Computed values

Formula, Symmetry, System, Method, Remark, Result, expt.
KLiTe, "P4/nmm, tetragonal", ε_biax = -1% in the (001) plane, DFT (PBEsol), -, lowest optical phonon at the zone centre (negative if imaginary) 67.19 cm⁻¹, -
Mg2Bi, "P6/mmm, hexagonal", -, DFT (PBE), without LO-TO splitting, highest zone-center phonon frequency 240 cm⁻¹, -
SbAl2BN4, Cm, at 5 GPa, HSE06 hybrid DFT, -, calculated band gap 0.00 eV, -
MgZnHf2O6, Pmc21, -, SevenNet-l3i5+D3(BJ) (machine-learned potential), -, formation energy -2.94 eV per atom, -
GdH3O3, P63/m, -1% biaxial strain in the (0001) plane, DFT (PBE), -, volume 9.1 Å³ per atom, unstrained GdH3O3 (P63/m): volume = 9.00 Å³/atom (diffraction)
InBSb2, "R3m, rhombohedral", 2 GPa, r2SCAN meta-GGA, -, volume 23.8 Å³ per atom, -
NbTaS4, R3m, at 1.5 GPa, PBE+D3(BJ), -, lattice constant a 3.284 Å; lattice constant c 34.85 Å; density 6.152 g/cm³; mean distance to the nearest neighbour 2.459 Å, -
AlPO4, P21, -, DFT (PBEsol), -, calculated band gap 5.54 eV, AlPO4 (phase not stated): optical gap = 8.1 eV